DFT results

r2SCAN run on LiNdS2 (space group I41/amd) finished: density = 3.94 g/cc, energy above the lowest-energy combination of other phases = 22 meV/atom
r2SCAN run on Mn2ScO5(OH) (space group Cm) finished: density = 4.48 g/cc, energy above the lowest-energy combination of other phases = -5 meV/atom, cohesive energy Ec = 5.33 eV atom⁻¹
r2SCAN run on NaFeF4 (space group Fdd2) finished: cell volume per atom = 12.4 Å³/atom [lab value: NaFeF4 (P21/c): volume 12.99 Å³/atom (diffraction)]
HSE06 run on CdTe (space group Pm-3n) finished: calculated energy band gap = 1.54 eV [lab value: CdTe (phase not stated): band gap 1.5 eV (bulk crystal)]
r2SCAN+U run on Co2Mn3O8 (space group Pmn21) finished: magnetization M = 0.23 μ_B/atom
HSE06 run on CdSbS2Br (space group C2/m) finished: calculated energy band gap = 2.33 eV
r2SCAN run on HfMnNi2 (space group Fm-3m) finished: density = 10.30 g/cc, energy above the lowest-energy combination of other phases = 49 meV/atom, cohesive energy Ec = 5.07 eV atom⁻¹, D(EF) = 0.77 per eV per atom
PBE run on SrMgSiS4 (space group Ama2) finished: density = 2.64 g/cc, energy above the lowest-energy combination of other phases = -3 meV/atom, cohesive energy Ec = 4.21 eV atom⁻¹
HSE06 run on NaAlS2 (space group Pna21) finished: E_form = -1.35 eV atom⁻¹
a learned potential, Reuss's bound at 300 K, on a structure that the potential relaxed and DFT didn't run on BeFe2(TeO3)4 (space group I-42d) finished: Reuss bulk modulus at 300 K from a machine-learning interatomic potential = 36.8 GPa
PBE run on NbRu (space group P4/mmm) finished: modulus of rigidity (G) = 55 GPa, Young's modulus = 152 GPa
r2SCAN run on TlAuHfSe3 (space group Cmcm) finished: magnetization M = 0.00 μ_B/atom
PBE run on ilmenite-type ZnMnO3 finished: magnetization M = 0.00 μ_B/atom
r2SCAN+rVV10 run on Na2ZrSe3 (space group C2/m) finished: density = 4.40 g/cc, energy above the lowest-energy combination of other phases = -81 meV/atom, cohesive energy Ec = 4.27 eV atom⁻¹
r2SCAN run on Cs3Ba2Pa3O11 (space group P4/mmm) finished: density = 7.03 g/cc, energy above the lowest-energy combination of other phases = 74 meV/atom, cohesive energy Ec = 6.18 eV atom⁻¹
r2SCAN+rVV10 run on LiMnSb (space group P4/nmm) finished: cell volume per atom = 22.2 Å³/atom